First-principles data

formula  symmetry  lab value  functional  result
Li2 Pt1 Sb1  F$\bar{4}$3m  -  DFT-r2SCAN  volume-normalized absorption cross section of a small nanosphere in water (400–700 nm) 28 μm²/μm³; volume-normalized absorption cross section of a small nanosphere in water (700–1350 nm) 7.7 μm²/μm³
Mg4 S1 Se3  R3m  -  GW (G₀W₀@r2SCAN)  calculated E$_g$ 4.69 eV
K3Ag2CrF9  P-3m1  -  r2SCAN+U  principal EFG component V$_{zz}$ at the Ag site 0.00 ×10²¹ V/m²; principal EFG component V$_{zz}$ at the Cr site -0.03 ×10²¹ V/m²
NiGa2MoO6  C2/c  -  r2SCAN+U  rigidity modulus 64.4 GPa; modulus of elasticity 173 GPa; transverse contraction ratio 0.34; mass density 5.77 g/cm³; bulk modulus under hydrostatic loading 179 GPa; universal anisotropy index (5G_V/G$_R$ + K$_V$/K$_R$ − 6) 0.32
C$_6$H$_{10}$O  P2$_1$2$_1$2$_1$  -  r2SCAN+rVV10  effective electron mass in the b direction 3.6 m_0; effective mass of electrons along the crystallographic c axis 16 m_0; electron effective mass along the a axis 32 m_0
Ag2 Se3 Si1  Cc  -  r2SCAN+rVV10  energy separation ΔE to the next valence band 0.15 eV
Hf6Zr2Fe  P-62m  -  DFT-r2SCAN  avg. Bader vol. (Hf) 20.1 Å^3; avg. Bader vol. (Zr) 24.8 Å^3; avg. Bader vol. (Fe) 21.1 Å^3
Cu4 Rh1 Sc1  F$\bar{4}$3m  -  DFT-r2SCAN  volume-normalized absorption cross section of a small nanosphere in water (400–700 nm) 15 μm²/μm³; volume-normalized absorption cross section of a small nanosphere in water (700–1350 nm) 3.7 μm²/μm³
Cl6 K2 Ti1 Tl1  P$\bar{1}$  -  r2SCAN+U+rVV10 shifted to the HSE06 gap  optical absorption edge at 1 μm⁻¹ (direct transitions only) 3.86 eV; calculated absorption onset relative to the band gap 1.17 eV; optical absorption edge at 10 μm⁻¹ (direct transitions only) 4.66 eV; direct optical absorption coefficient α at λ = 589 nm 0.00 per μm; ideal solar cell efficiency for a 0.5 μm thick absorber with direct absorption only 1.3 %
Cu2 Ga1 In1 Te4  I$\bar{4}$  -  r2SCAN+rVV10  principal EFG component V$_{zz}$ at the In site -0.43 ×10²¹ V/m²; EFG asymmetry parameter η at the In site 0.00; magnitude of the In quadrupole coupling constant 8.04 MHz; position of the highest-frequency peak in the indium NQR spectrum 1.34 MHz; principal EFG component V$_{zz}$ at the Ga site 0.49 ×10²¹ V/m²; EFG asymmetry parameter η at the Ga site 0.00
C$_{15}$H$_{17}$AuBrN$_5$  P$\bar{1}$  -  r2SCAN+rVV10  V/N 10.6 Å^3/atom
Cs2 F12 Li1 Mo3  R$\bar{3}$m  -  r2SCAN+U shifted to the HSE06 gap  long-wavelength refractive index 1.56; high-frequency dielectric constant ε$_∞$ 2.43; index of refraction at 589 nm 1.57; long-wavelength refractive-index anisotropy 0.036; optical birefringence at 589 nm 0.037; Abbe coefficient 53
Cu2 Hf4 O1  Fd$\bar{3}$m  -  DFT-r2SCAN  density of states at the Fermi level with spin-orbit coupling 0.61 per eV per atom; cohesive energy with SOC 5.89 eV atom⁻¹
C$_7$H$_7$NS$_5$  P2$_1$/c  -  r2SCAN+rVV10  n(C 2p) per atom summed over filled states 2.7; occupied C 2p band centre relative to the VBM -5.71 eV; n(H 1s) per atom summed over filled states 0.6; occupied H 1s band centre relative to the VBM -5.89 eV; n(N 2p) per atom summed over filled states 3.5; occupied N 2p band centre relative to the VBM -3.83 eV
LaY4P5  Immm  -  DFT-r2SCAN  44 component of the elastic stiffness tensor in Voigt notation 47.1 GPa; 55 component of the elastic stiffness tensor in Voigt notation 83.2 GPa; 66 component of the elastic stiffness tensor in Voigt notation 47.6 GPa
Ba1 Mo6 Te6  P$\bar{6}$  -  r2SCAN+rVV10  formation energy from the elements -0.56 eV atom⁻¹
Gd2 O15 W4  P$\bar{1}$  -  DFT-r2SCAN  modulus of the Gd atomic spin moment with SO coupling 6.84 μ_B
Cr2 Fr1 Ga1 O8  P$\bar{3}$  -  r2SCAN+U  calculated smallest direct gap 3.02 eV; calculated energy gap including spin-orbit interaction 2.82 eV; calculated direct gap E$_g$,dir with spin-orbit coupling included 3.01 eV
Fr2BiF6  P-3m1  -  r2SCAN shifted to the HSE06 gap  n$_o$(589 nm) 1.67; n$_c$(589 nm) 1.65
Au1 La1 O1 Te1  P4/nmm  -  DFT-r2SCAN  energy separation ΔE to the next valence band 0.00 eV
4H-silicon carbide  -  band gap = 3.26 eV (4H polytype)  DFT-r2SCAN  r²SCAN bandgap excluding SOC 2.60 eV
Ac1 Ga1 O5 Zr1  C2/c  -  DFT-r2SCAN  n(Ac 5f) per atom summed over filled states 0.4; occupied Ac 5f band centre relative to the VBM -1.62 eV; n(Zr 4d) per atom summed over filled states 1.7; occupied Zr 4d band centre relative to the VBM -2.55 eV; n(O 2p) per atom summed over filled states 4.9; occupied O 2p band centre relative to the VBM -1.60 eV
Ga2 Ni1 Pd1  P2$_1$  -  DFT-r2SCAN  unscreened Drude plasma frequency ħω_p 3.85 eV; lowest unscreened intraband plasma energy over electric-field directions 3.67 eV; lowest plasmon excitation energy 17.29 eV; LSPR quality factor −ε′/ε″ (λ = 633 nm) 0.01; solar absorptance of an opaque sample 43 %; luminous transmittance of a 10 nm thick film 20 %
Gd3 Li1 S7 Si1  P6$_3$  -  DFT-HSE06  calculated E$_g$ 2.92 eV